Computed values

Calculations on monoclinic PbHfSr$_{4}$O$_{8}$ [P2/m] ([001], [010] shear strain component = +4.5%) with PBEsol (remark: without LO-TO splitting) yield a highest zone-center phonon of 618 cm⁻¹.
With PBEsol, we obtain for CdO [Pm-3n] (remark: without LO-TO splitting) a highest zone-center phonon of 542 cm⁻¹. As measured, CdO (rocksalt, Fm-3m) has a highest zone-centre phonon of 262 cm⁻¹ (infrared measurements).
Calculations on trigonal AlScYN$_{3}$ [P3m1] (uniaxial strain ∥ [1$\bar{1}$00]: -0.8%) with r²SCAN (remark: without LO-TO splitting) yield a highest zone-center phonon of 684 cm⁻¹.
Calculations on orthorhombic ordered Hg$_{0.25}$Mg$_{0.75}$Te [Amm2] (uniaxial strain ∥ [001]: +2%) with r²SCAN (remark: without LO-TO splitting) yield a highest zone-center phonon of 280 cm⁻¹.
Calculations on trigonal AlGa$_{5}$P$_{3}$As$_{3}$ [P3m1] with r²SCAN (remark: without LO-TO splitting) yield a highest zone-center phonon of 449 cm⁻¹.
With PET-MAD-S 1.6 (machine-learned potential), we obtain for rhombohedral GaAl$_{3}$InCuO$_{8}$ [R3m] ((0001)-plane biaxial strain: -1%) (remark: without LO-TO splitting) a highest zone-center phonon of 777 cm⁻¹.
With PET-OMAD-S (machine-learned potential), we obtain for AlB2-type NbB2 [P6/mmm] (-0.8% biaxial strain in the (10-10) plane) (remark: without LO-TO splitting) a highest zone-center phonon of 785 cm⁻¹.
With r²SCAN, we obtain for tetragonal SnCd$_{4}$Te$_{5}$ [I4/mmm] (constrained to the Ca$_{4}$SnTe$_{5}$ lattice) (remark: without LO-TO splitting) a highest zone-center phonon of 96 cm⁻¹.
Calculations on MgSe [P42/mnm] with PBEsol (remark: without LO-TO splitting) yield a highest zone-center phonon of 310 cm⁻¹.
With r2SCAN+D3(BJ), we obtain for NbCdI4 [C2/m] (remark: without LO-TO splitting) a highest zone-center phonon of 207 cm⁻¹.
With rVV10, we obtain for triclinic AsF$_{4}$ [P1] (pressurized to 3 GPa) (remark: without LO-TO splitting) a highest zone-center phonon of 700 cm⁻¹.
Calculations on orthorhombic Ti$_{2}$LaKO$_{6}$ [Imm2] with BEEF-vdW (remark: without LO-TO splitting) yield a highest zone-center phonon of 773 cm⁻¹.
With HISS, we obtain for tetragonal RhTi$_{2}$ [I4/mmm] ((001)-plane biaxial strain: -3.6%, cell clamped out of plane) (remark: without LO-TO splitting) a highest zone-center phonon of 411 cm⁻¹.
With HSE06, we obtain for monoclinic Zn$_{3}$CdSe$_{2}$Te$_{2}$ [Pm] ((010)-plane biaxial strain: -3.6%) (remark: without LO-TO splitting) a highest zone-center phonon of 225 cm⁻¹.
With r²SCAN, we obtain for α-silicon nitride ([0001], [11$\bar{2}$0] shear strain component = +2.25%) (remark: without LO-TO splitting) a highest zone-center phonon of 1038 cm⁻¹. As measured, unstrained Si3N4 (P31c) has a highest zone-centre phonon of 1034 cm⁻¹ (powder, Raman spectroscopy at room temperature).
With HSE06, we obtain for orthorhombic CuAuAgSbS$_{4}$ [P222] (remark: without LO-TO splitting) a highest zone-center phonon of 394 cm⁻¹.
Calculations on γ''-NbNi3 [I4/mmm] (+1% uniaxial strain along [110]) with SG4 (remark: without LO-TO splitting) yield a highest zone-center phonon of 251 cm⁻¹.
Calculations on tetragonal HgTa$_{5}$ [P4/mmm] with PBEsol (remark: without LO-TO splitting) yield a highest zone-center phonon of 156 cm⁻¹.
With r²SCAN, we obtain for tetragonal lead dioxide [I4$_{1}$/amd] ((100)-plane biaxial strain: +3%, cell clamped out of plane) (remark: without LO-TO splitting) a highest zone-center phonon of 599 cm⁻¹. In experiments on unstrained PbO2 (P42/mnm), the highest zone-centre phonon is 653 cm⁻¹ (Raman).
With HSE06, we obtain for V4In3 [P6/mmm] (remark: not the ground state; doubtful: the pseudopotential, basis or grid may have caused an error; without LO-TO splitting) a highest zone-center phonon of 432 cm⁻¹.
With r2SCAN+D3(BJ), we obtain for CdI2-type tin diselenide (pressurized to 2 GPa) (remark: without LO-TO splitting) a highest zone-center phonon of 254 cm⁻¹.
Calculations on cubic FrCsPb$_{2}$F$_{6}$ [Fm-3m] (-2.4% biaxial strain in the (111) plane) with r²SCAN (remark: without LO-TO splitting) yield a highest zone-center phonon of 436 cm⁻¹.
With PBEsol, we obtain for cubic AlRh$_{2}$Li [Fm$\bar{3}$m] (remark: without LO-TO splitting) a highest zone-center phonon of 466 cm⁻¹.
With HISS, we obtain for cubic AlCuNiZr [F$\bar{4}$3m] (remark: without LO-TO splitting) a highest zone-center phonon of 281 cm⁻¹.
With r²SCAN, we obtain for SnGe3O8 [P2/m] (remark: without LO-TO splitting) a highest zone-center phonon of 830 cm⁻¹.
Calculations on tetragonal Tl$_{2}$SbBi [I$\bar{4}$2d] with r²SCAN (remark: without LO-TO splitting) yield a highest zone-center phonon of 140 cm⁻¹.
Calculations on CdHg5Te6 [P3m1] (-0.8% uniaxial strain along [0001]) with r²SCAN (remark: without LO-TO splitting) yield a highest zone-center phonon of 148 cm⁻¹.
Calculations on trigonal Sr$_{2}$TeI$_{2}$ [P$\bar{3}$m1] ((0001)-plane biaxial strain: +1%) with rVV10 (remark: without LO-TO splitting) yield a highest zone-center phonon of 145 cm⁻¹.
Calculations on SrO3 [Aea2] (at 10 GPa) with PBEsol (remark: without LO-TO splitting) yield a highest zone-center phonon of 943 cm⁻¹.
Calculations on orthorhombic RuTa$_{5}$ [Cmmm] with PET-OMat-S (machine-learned potential) (remark: without LO-TO splitting) yield a highest zone-center phonon of 190 cm⁻¹.
With rVV10, we obtain for trigonal SnTaHfSe$_{6}$ [P3m1] (remark: without LO-TO splitting) a highest zone-center phonon of 250 cm⁻¹.
Calculations on tetragonal cesium pentafluoroaluminate [P4/mmm] with r²SCAN (remark: without LO-TO splitting) yield a highest zone-center phonon of 625 cm⁻¹.